| crystal | space group | system | theory | result | measured |
|---|---|---|---|---|---|
| In4P2NSb | R3m | -0.5% biaxial strain in the (0001) plane | r2SCAN | lattice constant a 4.091 Å; lattice constant c 41.32 Å; density 5.466 g/cm³; mean distance to the nearest neighbour 2.439 Å; shortest distance from P to its first shell of neighbours 2.504 Å; longest distance from P to its first shell of neighbours 2.586 Å | - |
| VNbO4 | No. 8 | - | PBEsol | lattice constant a 12.26 Å; lattice constant b 3.897 Å; lattice constant c 6.542 Å; density 4.619 g/cm³; mean distance to the nearest neighbour 1.884 Å; β of the conventional cell 107.0 ° | - |
| calcite-type AlBO3 | R-3c | - | PBEsol | lattice constant a 4.478 Å; lattice constant c 13.72 Å; density 3.587 g/cm³; mean distance to the nearest neighbour 1.492 Å | a = 4.464, c = 13.745 Å (diffraction) |
| vanadium disulfide | No. 136 | - | PBEsol | lattice constant a 5.659 Å; lattice constant c 3.125 Å; density 3.819 g/cm³; mean distance to the nearest neighbour 2.273 Å; shortest distance from V to another atom 2.273 Å | - |
| Ag2Li2Ta3NbO12 | No. 146 | biaxial ε∥ = +0.8%, (0001) plane | PBEsol | lattice constant a 5.382 Å; lattice constant c 27.56 Å; density 7.619 g/cm³; mean distance to the nearest neighbour 1.994 Å; shortest distance from Li to its first shell of neighbours 2.208 Å; longest distance from Li to its first shell of neighbours 2.265 Å | - |
| Ta3WN4 | No. 44 | biaxial ε∥ = -1%, (010) plane | r2SCAN | lattice constant a 2.901 Å; lattice constant b 11.57 Å; lattice constant c 5.007 Å; density 15.47 g/cm³; mean distance to the nearest neighbour 2.203 Å; shortest distance from Ta to its first shell of neighbours 2.198 Å | - |
| perovskite cesium calcium fluoride | - | - | PBEsol | lattice constant a 4.498 Å; density 4.197 g/cm³; mean distance to the nearest neighbour 2.435 Å; shortest distance from F to its first shell of neighbours 2.249 Å; longest distance from F to its first shell of neighbours 2.249 Å | a = 4.522 Å (perovskite, cubic or pseudocubic cell) |
| WMoS2Se2 | P3m1 | - | PBE+D3(BJ) | lattice constant a 3.214 Å; lattice constant c 12.45 Å; density 7.485 g/cm³; mean distance to the nearest neighbour 2.448 Å | - |
| Ga2Al3BN6 | Cm | - | PBE | lattice constant a 11.24 Å; lattice constant b 3.070 Å; lattice constant c 7.346 Å; density 4.279 g/cm³; mean distance to the nearest neighbour 1.805 Å; β of the conventional cell 105.2 ° | - |
| LaY2LuO6 | No. 8 | biaxial ε∥ = +0.75%, (100) plane | PBE | lattice constant a 13.42 Å; lattice constant b 3.572 Å; lattice constant c 6.811 Å; density 6.689 g/cm³; mean distance to the nearest neighbour 2.247 Å; shortest distance from O to its first shell of neighbours 2.195 Å | - |
| Ca2MnNbO6 | No. 14 | - | PBE+U | lattice constant a 5.537 Å; lattice constant b 5.717 Å; lattice constant c 9.395 Å; β of the conventional cell 125.6 ° | - |
| Ta5N6 | P63/mcm | +1% biaxial strain in the (0001) plane | PBEsol | lattice constant a 5.223 Å; lattice constant c 10.29 Å; density 13.51 g/cm³; mean distance to the nearest neighbour 2.145 Å; shortest distance from N to its first shell of neighbours 2.132 Å; longest distance from N to its first shell of neighbours 2.196 Å | unstrained Ta5N6 (hexagonal, P63/mcm): a = 5.16, c = 10.27 Å (X-ray and neutron diffraction) |
| VW2N3 | No. 187 | - | PBEsol | lattice constant a 2.819 Å; lattice constant c 8.337 Å; density 13.33 g/cm³; mean distance to the nearest neighbour 2.129 Å | - |
| InGaAl2N4 | No. 8 | -2.4% axial strain in the [010] direction | PBEsol | lattice constant a 11.94 Å; lattice constant b 3.148 Å; lattice constant c 5.649 Å; density 5.217 g/cm³; mean distance to the nearest neighbour 1.921 Å; shortest distance from Ga to its first shell of neighbours 1.919 Å | - |
| CaMn2P2 | P-3m1 | no spin | PBEsol | lattice constant a 3.709 Å; lattice constant c 6.638 Å; density 4.450 g/cm³; mean distance to the nearest neighbour 2.323 Å | - |
| BaTaNO2 | No. 123 | - | r2SCAN | lattice constant a 4.104 Å; lattice constant c 4.107 Å; density 8.742 g/cm³; mean distance to the nearest neighbour 2.223 Å | - |
| In4TeSeS2 | No. 156 | biaxial ε∥ = +1%, (0001) plane | PBE+D3(BJ) | lattice constant a 4.079 Å; lattice constant c 16.52 Å; density 5.094 g/cm³; mean distance to the nearest neighbour 2.661 Å; shortest distance from S to its first shell of neighbours 2.587 Å; longest distance from S to its first shell of neighbours 2.589 Å | - |
| TaWO4 | No. 113 | - | r2SCAN | lattice constant a 4.931 Å; lattice constant c 5.691 Å; density 10.29 g/cm³; mean distance to the nearest neighbour 1.995 Å; shortest distance from O to its first shell of neighbours 1.942 Å; longest distance from O to its first shell of neighbours 2.106 Å | - |
| MnSeO4 | Cmcm | spins ferromagnetic | PBEsol | lattice constant a 5.572 Å; lattice constant b 8.362 Å; lattice constant c 6.714 Å; density 4.202 g/cm³; mean distance to the nearest neighbour 1.737 Å | MnSeO4 (α, NiSO4 type, Cmcm): density 4.311 g/cm³ (X-ray density) |
| ordered Sc0.6In0.4N | No. 12 | - | PBE | lattice constant a 10.69 Å; lattice constant b 3.261 Å; lattice constant c 7.957 Å; density 5.972 g/cm³; mean distance to the nearest neighbour 2.254 Å; β of the conventional cell 119.4 ° | - |
| Ba2FeTl2O6 | No. 139 | - | PBE+U | lattice constant a 3.948 Å; lattice constant c 23.57 Å | - |
| Ga5InN6 | No. 156 | biaxial ε∥ = -1%, (0001) plane | r2SCAN | lattice constant a 3.205 Å; lattice constant c 15.99 Å; density 6.389 g/cm³; mean distance to the nearest neighbour 1.953 Å; shortest distance from N to its first shell of neighbours 1.919 Å; longest distance from N to its first shell of neighbours 2.173 Å | - |
| W5Mo | Cmmm | -2% uniaxial strain along [100] | PBE | lattice constant a 3.116 Å; lattice constant b 4.536 Å; lattice constant c 13.54 Å; density 17.62 g/cm³; mean distance to the nearest neighbour 2.740 Å; shortest distance from Mo to its first shell of neighbours 2.734 Å | - |
| Sn3Ge2SiN8 | No. 6 | biaxial ε∥ = -2%, (001) plane | r2SCAN | lattice constant a 8.199 Å; lattice constant b 3.152 Å; lattice constant c 8.527 Å; density 5.515 g/cm³; mean distance to the nearest neighbour 1.853 Å; shortest distance from N to its first shell of neighbours 1.726 Å | - |